First-principles data

## Pt<sub>6</sub>MnTi<sub>5</sub> (space group Immm, no. 71)
SevenNet-0 (machine-learned potential) results
average volume per atom: 15.6 Å³ per atom

## SiSe<sub>2</sub> (space group P-4m2, no. 115)
r2SCAN+D3(BJ) results
average volume per atom: 24.7 Å³ per atom
measured: SiSe2 (Ibam): volume = 28.28 Å³/atom (diffraction)

## In<sub>4</sub>TeS<sub>3</sub> (space group Pm, no. 6), substitutional bismuth impurity at the tellurium site, 1 of 4 replaced
GGA-PBEsol results
substitution energy E<sub>sub</sub>: 1.46 eV

## SrYAuSe3 (space group P21/m)
PET-OMat-S (machine-learned potential) results
remark: without LO-TO splitting
highest phonon wavenumber at q = 0 (without LO–TO splitting): 193 cm⁻¹

## RuCoYGe<sub>2</sub> (space group I-4m2, no. 119), substitutional arsenic impurity at the germanium site, 25% As doping
r²SCAN results
lattice parameter along the a axis: 4.051 Å
c: 10.10 Å
⟨d⟩ from the doped site to its 5 NNs: 2.408 Å
relative change in volume per atom: -0.343 %

## full-Heusler Co<sub>2</sub>MnGe, substitutional lithium impurity at the cobalt site, 1 of 16 replaced
GGA-PBEsol results
DOS near E<sub>F</sub> (about ±0.4 eV): 0.414 states/eV per atom
net spin magnetic moment per cell: 38 μB
maximum spin magnetic moment on a single atom: 3.026 μB

## Al<sub>3</sub>Sc<sub>5</sub> (space group P4/mmm, no. 123), (110) surface, 6.6 Å slab
r²SCAN results
average nearest-neighbor distance: 2.925 Å
slab thickness d between the centres of the outermost atoms: 4.596 Å
minimum atomic pair distance r<sub>min</sub>: 2.890 Å

## CdPb<sub>3</sub>SSe<sub>3</sub> (space group Imm2, no. 44), 2D form, 1 layer thick
optB88-vdW results
remark: doubtful: it includes the strain energy of another functional's geometry
heat of formation: -0.45 eV/atom

## Zn<sub>2</sub>Pd<sub>5</sub>La<sub>2</sub> (space group P4/mmm, no. 123), neutral zinc self-interstitial, calculated in a cell of 36 atoms
r2SCAN+SOC results
DOS near E<sub>F</sub> (about ±0.4 eV): 0.396 states/eV per atom

## Ga<sub>2</sub>MgTe<sub>4</sub> (space group R-3m, no. 166), 2D form, 1 layer thick
r2SCAN+D3(BJ) results
energy of cleavage: 0.25 J m⁻²

## W5Mo (space group C2/m), (110) surface, 9.0 Å film
optB88-vdW results
work function φ: 4.26 eV

## Mo2Zn, (10-10) film, about 12 Å thick ({211} on the underlying cubic axes), with W for the outermost Mo
HSE06 results
DOS near E<sub>F</sub> (about ±0.2 eV): 0.570 states/eV per atom

## KCsTeSe (space group P3m1, no. 156)
HSE06 results
calculated band gap: 1.55 eV

## Ga<sub>2</sub>ZnRuSc<sub>4</sub> (space group R-3m, no. 166)
LDA results
DOS near E<sub>F</sub> (about ±0.4 eV): 0.502 states/eV per atom

## ZnCa<sub>2</sub>O<sub>3</sub> (space group Cmc2<sub>1</sub>, no. 36)
GGA-PBEsol results
calculated direct band gap: 2.664 eV

## 4H-NbSe<sub>2</sub>
LAK results
DOS near E<sub>F</sub> (about ±0.4 eV): 0.712 states/eV per atom

## Au3Ag3Al2 (space group P-62m), Cu substituting for Au, 1 in 9
r²SCAN results
lattice parameter along the a axis: 7.298 Å
c: 2.884 Å
⟨d⟩ from the doped site to its 12 NNs: 2.804 Å
relative change in volume per atom: -1.378 %

## GaYI<sub>4</sub> (space group C2/m, no. 12), 2D form, 1 layer thick
r2SCAN+rVV10 results
energy of cleavage: 0.17 J m⁻²

## LiNaTe (space group P4/nmm, no. 129), (100) surface, 13.4 Å slab
rMS-RPBEl results
remark: doubtful: it includes the strain energy of another functional's geometry
surface formation energy: 0.35 J m⁻²

## TiS (space group P6<sub>3</sub>/mmc, no. 194)
HSE06 results
DOS near E<sub>F</sub> (about ±0.2 eV): 0.429 states/eV per atom
average electron speed at the Fermi level: 3.282 10⁵ m/s

## Rh6NiAl5 (space group Cmmm), (010) surface, 6.3 Å film
r²SCAN results
remark: doubtful
work function φ: 4.79 eV

## RuWV, (100)-oriented film, ca. 8 Å thick
r²SCAN results
DOS near E<sub>F</sub> (about ±0.2 eV): 0.904 states/eV per atom

## Ta<sub>5</sub>Si<sub>3</sub>N (space group P6<sub>3</sub>/mcm, no. 193), neutral tantalum vacancy (8-fold site), 36 atoms per supercell, pure elements as reference
PET-OMAD-S (machine-learned potential) results
defect formation energy: 1.31 eV

## Sc<sub>4</sub>Ge<sub>2</sub>O (space group I4/mmm, no. 139), substitutional bismuth impurity at the germanium site, 1 of 10 replaced
HSE06 results
substitution energy E<sub>sub</sub>: 0.42 eV